Computed values

SCAN run on LuNiSb (space group F-43m, cubic), same cell size and shape as TiNiSb finished: magnetic moment = 0.0 μB/atom
PBE+D3(BJ) run on ordered ZnS0.5Se0.5 (space group P3m1, trigonal), -1% isotropic strain within the (0001) plane finished: E(ε) − E(0) = 2.183 meV atom⁻¹, direction-averaged in-plane stress σip (positive for tension) = -1.439 GPa
EAM (force field) run on Ti2WAl5 (space group P4/mmm) (remark: without LO-TO splitting) finished: highest-frequency Γ mode without LO–TO splitting = 290 cm^-1
DFT (PBEsol) run on Nb2AsC MAX phase (space group P63/mmc) finished: basal-plane ρe-ph at 300 K = 19.41 uOhm cm, e-ph resistivity at 300 K (I ∥ c) = 14.74 uOhm cm, EPC constant λ = 0.431, electronic mean free path at T = 300 K = 7.447 nm; vs experimental value: resistivity 130 μΩ cm (211 MAX phase, 300 K)
EAM (force field) run on AgAl (space group P6_3/mmc, hexagonal) (remark: doubtful: it relaxed to a cell whose proportions differ from the given one's by over 8%) finished: GH = 30.43 GPa, VRH Young's modulus = 83.30 GPa, elastic stiffness constant C11 = 167.3 GPa, elastic stiffness constant C12 = 94.82 GPa, elastic stiffness constant C13 = 70.08 GPa, elastic stiffness constant C33 = 154.1 GPa
GW (G₀W₀@PBE) run on rock-salt barium sulphide finished: theoretical E_gap = 3.5 eV; vs experimental value: band gap 3.78 eV (rock salt, indirect)
DFT (PBEsol) run on CHf2O (space group P-3m1, trigonal) finished: cell volume per atom = 12 Å^3/atom
DFT (PBEsol) run on D022-TiGa3 (space group I4/mmm), -0.5% biaxial strain in the (001) plane finished: basal-plane ρe-ph at 300 K = 10.71 uOhm cm, e-ph resistivity at 300 K (I ∥ c) = 12.11 uOhm cm, EPC constant λ = 0.205, electronic mean free path at T = 300 K = 13.49 nm
DFT (PBEsol) run on AlInN3Sc (space group P3m1, trigonal) finished: electron effective mass m* = 0.52 m_e
GFN1-xTB (tight binding) run on fluorite-type cobalt disilicide, pressure: 10 GPa finished: cell volume per atom = 13 Å^3/atom; vs experimental value: CoSi2 (Fm-3m) at ambient pressure: volume 12.87 Å³/atom (diffraction)
DFT (PBEsol) run on ordered Al0.25Sc0.25In0.5N (space group R3m, rhombohedral) finished: cell volume per atom = 11 Å^3/atom
PET-OMat-S (machine-learned potential) run on purple plague (AuAl2), +1.6% isotropic strain within the (110) plane finished: lowest optical phonon frequency at Γ (imaginary shown as negative) = 197.7 cm^-1